Calculated properties

Rh3Ir in P-6m2 / AM05 / E_f 0.04 eV/atom
ThSi2-type YSi2 in I41/amd, +0.5% biaxial strain in the (001) plane / PBEsol / average DOS within approximately ±0.2 eV of the Fermi level 0.424 states/eV per atom / strain energy per atom 0.121 meV atom⁻¹ / average in-plane stress (tensile positive) 0.392 GPa
YOBr in P4/nmm / HSE06 (remark: doubtful: it relaxed to a cell whose proportions differ from the given one's by over 8%) / mean atomic volume 22.4 Å3/atom
ZnGeO3 (zinc metagermanate) in Amm2, uniaxial strain ∥ [010]: +2.4% / rigid-ion Morse (force field) / strain energy per atom 4.867 meV atom⁻¹ / tension-positive uniaxial stress 4.673 GPa
ordered Cd0.25Zn0.75O in R3m / r2SCAN+D3(BJ)-ATM / directional harmonic mean hole mass ⟨1/m_h*⟩⁻¹ 0.425 mₑ
Mg2CdSc6Zn3 in Cmmm / PBEsol / bulk modulus 67 GPa
Ba3Sc2WO9 in P-3m1 / LDA / directional harmonic mean hole mass ⟨1/m_h*⟩⁻¹ 1.181 mₑ
MgAu2SiSe2Te2 in C2 / PBEsol / electron band mass 0.38 mₑ
AlCd4 in Immm / PBEsol (remark: without LO-TO splitting) / top zone-centre optical mode 186 cm⁻¹
Cd3ZnS2Se2 in P3m1 / PBEsol / mean atomic volume 24.9 Å3/atom
Pb2MgS2Se in I4/mmm / r2SCAN / mean atomic volume 24.9 Å3/atom
MgTa2O6 in P42/mnm, -0.8% uniaxial strain along [110] / r2SCAN / lowest optical-branch frequency at the BZ center (negative for an imaginary mode) 16.03 cm⁻¹
Ca3Pt4Zn in I4/mmm / r2SCAN (remark: without LO-TO splitting) / top zone-centre optical mode 268 cm⁻¹
GaN (gallium(III) nitride) / HSE06+BSE / n(589 nm) with excitonic effects 2.438 [lab value: refractive index 2.33]
Al2CuIr in Cmme / PBEsol / E_f -0.66 eV/atom
D03 triiron aluminide, (111) biaxial strain, ε = +1.2% / r2SCAN (remark: without LO-TO splitting) / top zone-centre optical mode 359 cm⁻¹
Bi2Se2Te in Immm / PBEsol / mean atomic volume 33.3 Å3/atom [lab value: Bi2Se2Te (R-3m): volume 29.43 Å³/atom (diffraction)]
Mo2V in I4/mmm / PBEsol+DMFT / largest screened d-shell local moment in the paramagnetic phase 0.102 μ_B / largest unscreened (instantaneous) d-shell local moment 1.816 μ_B / quasiparticle mass enhancement 1.153
LaKTe2 in R-3m / PET-OMAD-S (machine-learned potential) / bulk modulus 25 GPa
TeO2 (tellurium dioxide) in C2, at 4.5 GPa / PBEsol / mean atomic volume 13.5 Å3/atom [lab value: TeO2 (P41212) at ambient pressure: volume 14.70 Å³/atom (diffraction)]
Li2PbGeS4 in I-42m / PET-MAD-S 1.6 (machine-learned potential) / E_f -0.98 eV/atom
Sc2S in P-3m1 / PET-MAD-S 1.6 (machine-learned potential) / mean atomic volume 20.8 Å3/atom
La2P in Pnnm / HSE06 / mean atomic volume 33.4 Å3/atom
Cd4MgSe2Te3 in R3m / HSE06 / calculated min. direct gap 1.226 eV
Al4YSr in I-4m2 / PBEsol / C33 132.2 GPa / C44 38.13 GPa / Poisson's ratio (Voigt–Reuss–Hill average) 0.267 / longitudinal acoustic velocity (polycrystalline average) 5.564 km/s / transverse wave speed c_T in a polycrystalline solid 3.139 km/s / elastic-constant Debye temperature T_D 359.8 K
Rh4Ti3HfAs4 in P-43m / PBEsol / longitudinal acoustic velocity (polycrystalline average) 5.446 km/s / transverse wave speed c_T in a polycrystalline solid 2.669 km/s / elastic-constant Debye temperature T_D 347.9 K
Sc2NS in R3m / PBEsol / bulk modulus 149 GPa
CuSbS4 in C2/c / GW (G0W0@r2SCAN) / calculated VBM–CBM gap 1.77 eV
VZn2AcN4 in I-42m, uniaxial strain ∥ [001]: -1% / r2SCAN+rVV10+SOC / mean atomic volume 13.0 Å3/atom
Sc2As in P4/nmm / MACE-MPA-0 (machine-learned potential) / bulk modulus 85 GPa
Zn5HgSe6 in C222 / PBEsol / directional harmonic mean hole mass ⟨1/m_h*⟩⁻¹ 0.179 mₑ / Hill shear modulus 25.50 GPa / Young's modulus E in the Hill approximation 67.34 GPa / Poisson's ratio (Voigt–Reuss–Hill average) 0.320 / longitudinal acoustic velocity (polycrystalline average) 4.029 km/s
ZnBeTe2 in Pmn2_1, uniaxial strain ∥ [001]: +2.4% / PBEsol / mean atomic volume 25.0 Å3/atom